Computed values

crystal & space group & system & method & remark & result & experiment \\
\hline
ZnFeGaO$_4$ & Imma & temperature: 300 & r2SCAN+U & without scattering by spins & r2SCAN+U Boltzmann-transport lattice thermal conductivity κ$_l$ along the highest-κ direction at 300 K 20.40 W/mK; orientation-averaged κ$_{ph}$ at 300 K with all elements monoisotopic (Boltzmann transport, r2SCAN with a Hubbard U correction) 20.11 W/mK; κ$_{ph}$,a (300 K, r2SCAN+U BTE) 19.55 W/mK; lattice thermal conductivity along the b axis at 300 K (BTE, r2SCAN+U) 19.58 W/mK; κ$_L$ along c at 300 K (r2SCAN+U, phonon BTE) 20.40 W/mK & - \\
Ba$_2$ZrTe$_2$Se$_2$ & Pbam & temperature: 300 & Boltzmann equation in r2SCAN+rVV10 & - & mean κ$_{lat}$ at T = 300 K obtained by solving the phonon Boltzmann equation with r2SCAN force constants 2.01 W/mK; lattice contribution to the thermal conductivity along the least conducting axis at 300 K, calculated by solving the BTE with the r²SCAN functional 1.64 W/mK; κ$_L$,max/κ$_L$,min at 300 K (r2SCAN, BTE) 1.66; mean phonon Γ/ω at 300 K (r2SCAN BTE) 3.13 %; coherence fraction κ$_C$/(κ$_P$ + κ$_C$) at 300 K from r2SCAN BTE calculations 8.38 % & - \\
SiO$_2$ (silicon dioxide) & I$\bar{4}$2d & - & DFT-r2SCAN & - & cell volume per atom 11.1 Å3/atom & SiO2 (P3221): volume = 12.57 Å³/atom (diffraction) \\
half-Heusler LuNiSb & F$\bar{4}$3m & (210) slab, no spin & DFT-r2SCAN & - & surface energy γ 1.55 J m-2 & - \\
BeZnSn$_2$As$_4$ & I$\bar{4}$ & - & DFT-r2SCAN & - & lattice thermal conductivity κ$_a$ at 300 K from r2SCAN BTE calculations 19.27 W/mK; lattice thermal conductivity along the b axis at 300 K (BTE, r2SCAN) 19.27 W/mK; lattice contribution to the c-axis thermal conductivity at 300 K from Boltzmann transport theory at the r2SCAN level 16.63 W/mK; phonon mean free path at 50% cumulative lattice thermal conductivity at 300 K (BTE, r2SCAN) 211.3 nm; isotopically pure average lattice thermal conductivity at 300 K (r2SCAN, BTE) 19.46 W/mK; four-phonon contribution to the total scattering rate of heat-carrying phonons at 300 K (BTE, r2SCAN) 10.1 % & - \\
NiV$_2$O$_6$ (nickel(II) metavanadate) & P$\bar{1}$ & (010) slab & r2SCAN+U & - & VBM depth below vacuum 7.80 eV & - \\
Hf$_2$IrAl$_3$ & R$\bar{3}$m & (02$\bar{2}$1) slab & DFT-r2SCAN & - & work function 4.11 eV & - \\
Li$_3$TaO$_4$ (trilithium tantalate) & C2/m & - & DFT-PBEsol & - & bulk modulus 93 GPa & - \\
Sc3ZrNb2N6 & Cmcm & - & DFT-PBEsol & - & heat of formation -1.88 eV/atom & - \\
Na$_2$AlNbO$_5$ & Ima2 & - & DFT-HSE06 & - & calculated energy band gap 4.06 eV & - \\
ZnBe$_2$O$_3$ & Imm2 & temperature: 300 & Boltzmann equation in the hybrid HSE06 & - & average κ$_L$ at 300 K (HSE06, BTE) 42.29 W/mK; lattice thermal conductivity along the least conductive direction at 300 K (BTE, HSE06) 36.50 W/mK; highest-to-lowest directional ratio of lattice thermal conductivity κ$_l$ at 300 K obtained by solving the BTE with HSE06 1.47; phonon ⟨Γ/ω⟩ at 300 K (HSE06, BTE) 0.72 %; relative coherence contribution to the lattice thermal conductivity at 300 K (BTE, HSE06) 0.62 % & - \\
Ba4MgSb3O12 & Im-3m & spin-orbit: if heavy & Eliashberg theory (on r2SCAN's linear response, with PBEsol's spin-orbit correction) & - & T$_c$ (isotropic Migdal–Eliashberg) 15.7 K; anisotropic Migdal–Eliashberg critical temperature T$_c$ (r²SCAN, SOC-corrected where applicable) 15.8 K; electron-phonon coupling strength 0.84; logarithmic moment ω$_{log}$ of the Eliashberg spectral function at the r2SCAN level, after any spin-orbit correction 33.3 meV; Sommerfeld coefficient γ (r2SCAN, SOC-corrected where applicable) 6.22 mJ/(mol K²); clean-limit London penetration depth (r2SCAN, with any spin-orbit correction) 108 nm & - \\